DFT results

Within HSE06, intermetallic Ti2NiZn5 (space group I4/mmm) is found to have a volume per atom of 14.2 Å³ per atom. Within HSE12s, CsAgC2 (cesium silver carbide) (space group P42/mmc) is found to have a calculated band gap of 3.57 eV. Within r²SCAN, intermetallic Au8Zn2Mg (space group C2/m) (lattice parameters set to Au8Zn2Ga values) is found to have a D(E) averaged from about 0.4 eV below to about 0.4 eV above E_F of 0.257 states/eV per atom. Measurements on AlFe0.5Ni0.5 (alloy, Pm-3m) find a formation enthalpy of -89 kJ/mol (high-temperature direct synthesis calorimetry). intermetallic FeNiAl2 (space group P4/mmm) was studied in GAM, where its formation energy per atom equals -0.39 eV per atom. Within PBEsol, intermetallic IrCu (space group Pm-3m) is found to have a bulk modulus K of 270 GPa. Within RPA@r2SCAN, B4PAsSb2 (space group Amm2) is found to have a formation energy per atom of 0.06 eV per atom. In experiments on PtTe2 (P-3m1), the formation enthalpy is -81 kJ/mol (powder, 298.15 K, calorimetry). PtTe2 (platinum telluride) (space group P63mc) was studied in RPA@r2SCAN, where its formation energy per atom equals -0.40 eV per atom. When SiO2 (amorphous) is measured, the electron mass is 0.5 m_e (film, tunnelling effective mass, thermally grown thin oxide, Fowler-Nordheim tunnelling). β-tridymite SiO2 (+1.5% [11-20]/[0001] shear strain) was studied in r²SCAN, where its m_e* equals 0.60 mₑ. wolframite-type ZnWO4 was studied in r²SCAN, where its m_e* equals 1.43 mₑ. Within LDA, Sr2FeNbO6 (strontium iron niobium oxide) (space group C2/m) (+2.4% strain applied along the [010] axis) (remark: not the ground state) is found to have a magnetic moment per atom of 0.43 μB per atom. CaAu2SiSe4 (space group I222) was studied in PBEsol (remark: doubtful: it relaxed to a cell whose proportions differ from the given one's by over 8%), where its calculated E_g (direct) equals 1.265 eV. Within r²SCAN, intermetallic Pt2FeCo (space group Imm2) is found to have a volume per atom of 13.7 Å³ per atom. Hf4Ir2Co (space group R-3m) was studied in r²SCAN, where its crystallographic density D_x equals 14.67 g/cm^3, its mean NN distance equals 2.759 Å, its lattice parameter a equals 4.532 Å, its c lattice constant equals 22.09 Å and its avg. 1NN shell distance (Hf site) equals 2.911 Å. Within SevenNet-l3i5 (machine-learned potential), intermetallic TiFeAl (space group I4mm) (remark: doubtful: it relaxed to a cell whose proportions differ from the given one's by over 8%) is found to have a lowest zone-centre optic mode frequency (negative when imaginary) of 216.4 cm-1. PbMg2Cl6 (lead magnesium chloride) (space group P-31m) (+1.12% [1-100]/[11-20] shear strain) was studied in HSE12s, where its calculated band gap equals 5.25 eV. Ir2Sn2SeS (space group Pc) (+2.4% biaxial strain in the (010) plane) was studied in TPSSh, where its calculated band gap equals 0.93 eV.